| crystal | symmetry | system | functional | result | lab value |
|---|---|---|---|---|---|
| ordered Mg0.5Cd0.5At2 | I41/a, #88 | - | HSE06+D3 | calculated density 6.004 g/cm³; mean nearest-neighbor separation 2.841 Å; a 6.308 Å; c 27.15 Å; average distance from Mg to its 4 nearest neighbors 2.830 Å; average distance from Cd to its 4 nearest neighbors 2.898 Å | - |
| NdInOSe2 | P4/nmm | - | PBEsol | density of states within about 0.2 eV of the Fermi energy 1.308 states/eV per atom; electron spin polarization in an energy window around EF 90.53 %; maximum site-projected spin moment 2.834 Bohr magnetons | - |
| Zr2NbVN4 | P3m1 | - | r2SCAN | formation energy -1.47 eV atom⁻¹ | - |
| AlVO4 | F-43m | at 4.5 GPa | r2SCAN | theoretical lowest direct band-gap energy E_dir 4.046 eV | - |
| FeSi-type MnSi | - | - | PBEsol | volume per atom 11.2 Å^3/atom | volume 11.84 Å³/atom (diffraction) |
| CdO | R3m, #160 | - | HSE06 | theoretical lowest direct band-gap energy E_dir 1.045 eV | CdO (rocksalt, Fm-3m): smallest direct gap 2.3 eV (optical band gap) |
| SrCaSc2N2O2 | Pm, #6 | - | r2SCAN | formation energy -2.37 eV atom⁻¹ | - |
| MgRh2CuB | P4/mmm, #123 | - | AM05 | theoretical E_gap 0.00 eV | - |
| Sr2AsCl | R-3m, #166 | - | vdW-DF2 | elastic stiffness coefficient c13 17.47 GPa; elastic stiffness coefficient c33 38.29 GPa; elastic stiffness coefficient c44 16.29 GPa; Hill-averaged Poisson ratio 0.249; polycrystalline P-wave velocity 3.800 km/s; transverse sound velocity vt of the polycrystalline aggregate 2.195 km/s | - |
| Pt4S2Se5Te | P3m1, #156 | - | rVV10 | bulk modulus B 53 GPa | - |
| PbLa2SnO6 | R3, #146 | - | HSEsol+SOC | volume per atom 15.9 Å^3/atom | - |
| Sc2Te3 | R-3c | - | AM05 | theoretical E_gap 0.23 eV | - |